PW91 gives a (0001)-oriented surface of 4H-Cu (P6_3/mmc) (10.3 Å thick film) a N(E) within ~0.2 eV of EF of 0.323 states/eV per atom. PBEsol gives the (111) surface of L12 Ni3Fe (Pm-3m) (4.0 Å film) a N(E) within ~0.2 eV of EF of 1.176 states/eV per atom, a spin polarisation of the electronic states near the Fermi level of -67.99 % and a maximum site-projected spin moment of 2.875 μB. PET-MAD-S 1.6 (machine-learned potential) predicts that ordered CdSe0.25S0.75 (P-43m) has a bulk modulus B0 of 58 GPa. PBEsol predicts that Ag5PS4 (Cmc2_1) has a ΔHf of -0.09 eV atom⁻¹. PBEsol predicts that a neutral vacancy on the Ge sublattice (site 4 of 15) in ordered Sn0.0625Ge0.9375 (P3m1) (Sn-rich limit, 48-atom supercell) has a defect formation energy of 2.24 eV. PBE predicts that ScV2N2Br (P-6m2) has a ΔHf of -0.92 eV atom⁻¹. rVV10 predicts that Sb at the Si position (site 4 of 4) in MoSi4C5 (P3m1) (sublattice concentration 1/16) has a N(E) within ~0.4 eV of EF of 0.230 states/eV per atom. PBE gives L12 Pd3Pt (Pm-3m) (remark: doubtful) a N(E) within ~0.4 eV of EF of 1.562 states/eV per atom. revTPSS predicts that As at the Ge position in ordered Ge0.2Si0.8 (C2/m) (sublattice concentration 1/6) (remark: doubtful: it includes the strain energy of another functional's geometry) has a ΔE_sub of 0.47 eV. r2SCAN gives a neutral vacancy on the Sc sublattice in ScAuGe (P6_3mc) (simulation box of 36 atoms) a N(E) within ~0.4 eV of EF of 0.223 states/eV per atom. GW (G0W0 from PBEsol) gives TiO2 (P42/nmc) a calculated energy band gap of 3.93 eV. Experimentally, TiO2 (anatase, I41/amd) has a band gap of 3.2 eV. SCAN gives a (110)-oriented surface of chalcopyrite MgGeP2 (8.2 Å thick film) a calculated energy band gap of 1.23 eV. In experiments on bulk MgGeP2 (sphalerite, F-43m), the band gap is 2.0 eV. PBE predicts that a 2D sheet of PtS2 (P-3m1) (3 ML) has an E_vac − E_CBM of 4.78 eV. PET-OMat-S (machine-learned potential) gives PtNiGeSi (Pmn2_1) an arithmetic mean of the Voigt and Reuss shear moduli of 51.94 GPa, a Hill-averaged Young's modulus of 139.6 GPa and a highest zone-center phonon frequency of the computed cell of 348.9 cm-1. PBEsol gives a neutral Mn-on-Co antisite in Heusler Co2MnGa (Fm-3m) (32-atom cell) (remark: doubtful) an average outward breathing displacement of the defect's nearest neighbours of 0.020 Å and a maximum atomic displacement in the host lattice of 0.048 Å. PBE gives a (0001)-oriented surface of hcp Ag (P6_3/mmc) (7.3 Å thick film) a mean NN distance of 2.920 Å, a vertical distance between the film's topmost and bottommost nuclei of 4.754 Å and a shortest interatomic distance of 2.920 Å. LDA predicts that a (10-10)-oriented surface of δ-Ni2Al3 (10.5 Å thick film) has a N(E) within ~0.2 eV of EF of 0.431 states/eV per atom. PBEsol gives ordered Hf0.5Zr0.5N (P-6m2) a ΔHf of -1.93 eV atom⁻¹. PBE gives TiSnS4 (Imma) a cell parameter a of 6.980 Å, a cell parameter along the b axis of 7.435 Å, a c-axis lattice parameter of 10.38 Å, a crystallographic density Dx of 3.634 g/cm^3, a mean NN distance of 2.482 Å and a shortest interatomic distance of 2.442 Å. RPBE gives a (111)-oriented surface of Cr (Im-3m) (9.9 Å thick film) (remark: doubtful) a WF of 3.94 eV. In experiments on Cr (Im-3m), the work function is 4.6 eV (average value). r²SCAN+SOC predicts that a neutral Sb vacancy in YPtSb (F-43m) (24-atom cell, from the pure elements) has a defect formation energy of 3.74 eV. PBE0@PBE gives a 2D sheet of ordered In0.5Ga0.5Se (P-3m1) (2 ML) an ionization energy of 6.39 eV. r2SCAN gives a (001)-oriented surface of Ti2VC3 (Immm) (9.0 Å thick film) a WF of 3.55 eV. PBEsol+D3 predicts that Zn substituting for Ga in a sheet of InGaSSe (1 in 9) (remark: doubtful: a missing or small moment may come from starting with too little spin, or none) has a total spin magnetic moment of the cell of 0.000 μB and a maximum site-projected spin moment of 0.000 μB.